{"formula": "tetragonal F2Mg", "xc": "r2SCAN+rVV10", "static εr": 5.1, "observed": "static permittivity 5.5"}
{"formula": "wurtzite GaN", "xc": "r2SCAN+D4", "static εr": 9.8, "observed": "static permittivity 9 (hexagonal, 298 K)"}
{"formula": "scheelite-type BaMoO4", "sg": "I41/a", "xc": "HSE06 hybrid DFT", "static εr": 9.9, "observed": "static permittivity 9.3 (ceramic, microwave frequency)"}
{"formula": "cubic SeZn", "xc": "BLYP", "static εr": 12.0, "observed": "static permittivity 9.12 (sphalerite, single crystal, free (constant stress))"}
{"formula": "scheelite-type INaO4", "xc": "r2SCAN0", "static εr": 7.7, "observed": "static permittivity 6.3 (scheelite structure, polycrystal, 298 K)"}
{"formula": "FeGdO3", "sg": "Pnma, #62", "xc": "PBEsol+U", "remark": "on the crystal relaxed again in that, with a U of 3.5 eV on Fe", "static εr": 29.7}
{"formula": "O4PTb", "sg": "I41/amd, #141", "xc": "DFT (PBEsol)", "static εr": 8.9, "observed": "static permittivity 8.5 (ceramic, microwave frequency)"}
{"formula": "KClO4", "sg": "Pnma", "xc": "HSEsol", "static εr": 6.6, "observed": "static permittivity 5.9 (298 K, at 2 MHz)"}
{"formula": "triclinic MoO4Zn", "xc": "r2SCAN+D3", "remark": "D3 may have made this false", "static εr": 8.3, "observed": "static permittivity 8.67 (ceramic, microwave frequency)"}
{"formula": "tetragonal KN3", "xc": "r2SCAN+rVV10", "static εr": 5.0, "observed": "static permittivity 6.9"}
{"formula": "Ga2O4Sr", "sg": "P21/c, #14", "xc": "RPBE", "static εr": 12.1, "observed": "static permittivity 9.2 (ceramic, microwave frequency, sintered at 1275 C)"}
{"formula": "orthorhombic CsPbBr3", "sg": "Pnma", "xc": "DFT (PBE)", "static εr": 28.0, "observed": "static permittivity 20.5 (MHz dielectric measurement)"}
{"formula": "Pb4FeSb6S14", "sg": "P21/c", "xc": "r2SCAN+rVV10, with PBEsol+U's ε∞", "static εr": 45.6, "observed": "static permittivity 50 (jamesonite, 295 K, at 24 GHz)"}
{"formula": "HgIn2Te4", "sg": "I-42m, #121", "xc": "B3LYP", "static εr": 14.5, "observed": "static permittivity 9.64 (defect stannite, single crystal, along c, 300 K, infrared reflectivity)"}
{"formula": "BaHo2ZnO5", "sg": "Pnma", "xc": "r2SCAN+rVV10", "static εr": 17.7, "observed": "static permittivity 17.2 (ceramic, at 9.8 GHz)"}
{"formula": "cubic CaF2", "xc": "r2SCAN meta-GGA", "static εr": 7.2, "observed": "static permittivity 6.81 (fluorite, at 1 MHz)"}
{"formula": "hexagonal SZn", "xc": "PBE0", "static εr": 8.2, "observed": "SZn (phase not stated): static permittivity 8.4 (low frequency)"}
{"formula": "wurtzite CdSe", "sg": "P63mc", "xc": "revPBE+D3", "static εr": 10.3, "observed": "static permittivity 10.6 (hexagonal, 298 K)"}
{"formula": "Be3Al2Si6O18", "sg": "P6/mcc", "xc": "HSE06 hybrid DFT", "static εr": 5.2, "observed": "static permittivity 6.75 (beryl)"}
{"formula": "ilmenite NiO3Ti", "sg": "R-3, #148", "xc": "r2SCAN+rVV10, with HSE06's ε∞", "static εr": 18.6, "observed": "static permittivity 18 (ceramic)"}
{"formula": "Eu2O12W3", "sg": "C2/c, #15", "xc": "B3LYP", "static εr": 11.4}
{"formula": "wurtzite InN", "sg": "P63mc", "xc": "HSE06+D3", "static εr": 11.7, "observed": "static permittivity 10.5 (wurtzite)"}
{"formula": "BaO7P2Zn", "sg": "P-1, #2", "xc": "r2SCAN+D3", "static εr": 8.6}
{"formula": "BaO5Sm2Zn", "sg": "Pnma, #62", "xc": "DFT-LDA", "static εr": 21.7, "observed": "static permittivity 19.5 (ceramic, at microwave frequency)"}
{"formula": "antifluorite Mg2Ge", "sg": "Fm-3m", "xc": "HSE06+D3", "static εr": 18.6, "observed": "static permittivity 21.7"}
{"formula": "spinel ZnGa2O4", "sg": "Fd-3m", "xc": "revPBE+D3", "static εr": 11.3, "observed": "static permittivity 9.8 (spinel, at 9 GHz, depends on ceramic density)"}
{"formula": "AlSb", "sg": "F-43m, #216", "xc": "DFT (PBEsol)", "static εr": 13.2, "observed": "static permittivity 11 (300 K)"}
{"formula": "orthorhombic GeSe", "xc": "BLYP", "remark": "it relaxed far from the starting structure", "static εr": 6.2}
{"formula": "rock-salt RbCl", "sg": "Fm-3m", "xc": "r2SCAN+rVV10", "static εr": 4.6, "observed": "static permittivity 4.92 (NaCl type)"}
{"formula": "Al2BeO4", "sg": "Pnma, #62", "xc": "r2SCANh", "static εr": 8.6, "observed": "static permittivity 8.93 (chrysoberyl)"}
{"formula": "double perovskite Ca2InNbO6", "xc": "r2SCAN+D4", "static εr": 26.2, "observed": "Ca(In0.5Nb0.5)O3 (alloy, perovskite): static permittivity 30 (ceramic, microwave frequency)"}
{"formula": "rhombohedral KIO3", "sg": "R3m", "xc": "RPBE", "remark": "it relaxed far from the starting structure", "static εr": 8.2, "observed": "KIO3 (P1): static permittivity 16.9 (at 2 MHz)"}